First-principles data

| Formula | Space group | System | experimental value | Functional | Remark | Result |
|---|---|---|---|---|---|---|
| Rb₂CuFeCl₆ | Fm3̄m | - | - | r²SCAN+U+rVV10 | - | magnetization M 0.0 μB per atom |
| Ba₈Y₄CuW₃O₂₄ | I4/mmm | - | - | r²SCAN+U | not an altermagnet | current spin polarization along the optimal direction 0.00 %; maximal altermagnetic spin-splitting energy 0.00 eV; average altermagnetic spin splitting 0.000 eV |
| La₂FeS₄ | Pbam | - | - | r²SCAN+rVV10 | - | mean atomic volume 23 Å³/atom |
| W₃N₅ | Pbca | - | W0.6N (alloy, δ_H^IV, P63): density = 10.63 g/cm³ (film, X-ray density from approximate composition) | r2SCAN | - | ρ 11.50 g/cm^3; E_compound − E_competing phases 52 meV atom⁻¹; cohesive energy per atom 6.46 eV atom⁻¹; D(EF) 0.07 per eV per atom |
| YNi₄PSe₄ | P3 | - | - | r²SCAN+rVV10 | - | mean atomic volume 19 Å³/atom |
| K2Ga2Te3 | R32 | - | - | r²SCANh | - | magnetization M 0.0 μB per atom |
| MnTcO3 | C2/c | - | - | r²SCAN+U | - | formation energy from the elements -1.8 eV atom⁻¹ |
| Mn₂FeB₂ | P4/mbm | - | - | r2SCAN | - | magnetization M 1.3 μB per atom |
| kotulskite (PdTe) | P63/mmc | - | superconducting temperature = 3.85 K (B8_1) | isotropic Eliashberg theory in r²SCAN | - | isotropic Eliashberg Tc (r2SCAN) 4.0 K |
| NbFeB₂ | Pnma | - | - | PBEsol | - | maximum local magnetic moment 1.16 μB; magnetization 0.00 T; unsigned degree of spin polarisation at EF 0.00 %; FM stabilisation energy against the most favourable competing order -18 meV per magnetic atom |
| PtAl4Ge5 | Cmmm | - | - | r2SCAN | - | formation energy from the elements -0.3 eV atom⁻¹ |
| Mo₅P₃ | Pmm2 | - | - | r²SCAN+rVV10 | - | magnetization M 0.0 μB per atom |
| Rb₂(NH₂)Cl | P2₁/m | - | - | r²SCAN+rVV10 | - | ρ 2.89 g/cm^3; E_compound − E_competing phases 15 meV atom⁻¹; cohesive energy per atom 3.11 eV atom⁻¹ |
| CaMnAl₂O₆ | P2₁ | - | - | r²SCAN+U | - | formation energy from the elements -3.0 eV atom⁻¹ |
| Mn3Ga3C | Pbcm | - | - | PBEsol | - | mean atomic volume 12 Å³/atom |
| YFe2GeC | Cmcm | - | - | r2SCAN | - | maximum local magnetic moment 1.99 μB; magnetization 0.00 T; unsigned degree of spin polarisation at EF 0.00 %; FM stabilisation energy against the most favourable competing order -183 meV per magnetic atom |
| hexagonal monocalcium aluminate | - | - | - | HSE06 | - | theoretical Eg^dir 5.99 eV |
| silver iodide | F4̄3m | - | density = 5.67 g/cm³ (sphalerite); AgI (phase not stated): cohesive energy = 108.3 kcal/mol | r²SCAN+rVV10 | - | ρ 5.63 g/cm^3; E_compound − E_competing phases 22 meV atom⁻¹; cohesive energy per atom 2.56 eV atom⁻¹ |
| Pt₂ScInTe₅ | P1̄ | - | - | r²SCAN+rVV10 | - | mean atomic volume 27 Å³/atom |
| RuRe2O6 | P42/mnm | double counting: following, bands: pbesol, kelvin: 600 | - | PBEsol+DMFT at 600 K, paramagnetic | - | DMFT gap in the paramagnetic phase 0.0 eV; m*/m_band (DMFT) 1.08; Sommerfeld parameter γ per f.u. in dynamical mean-field theory (DMFT) 12.6 mJ/(mol K²); largest screened local moment along one axis from paramagnetic DMFT 0.14 μB; largest DMFT instantaneous local moment m_inst along the spin quantisation axis 1.30 μB |
| CaMgCu2As2 | R-3m | - | - | r2SCAN | - | ρ 5.03 g/cm^3; E_compound − E_competing phases 27 meV atom⁻¹; cohesive energy per atom 3.58 eV atom⁻¹ |
| Fe4CoB3 | I4/mcm | (001) surface | - | PBEsol | - | workfunction 5.1 eV |
| iron(II) oxide | P4₂/mmc | - | FeO (R-3m): volume = 10.05 Å³/atom (10 K, diffraction) | r²SCANh | - | mean atomic volume 12 Å³/atom |
| NiTi₂Te₄ | P3̄m1 | - | - | r²SCAN+rVV10 | - | magnetization M 0.0 μB per atom |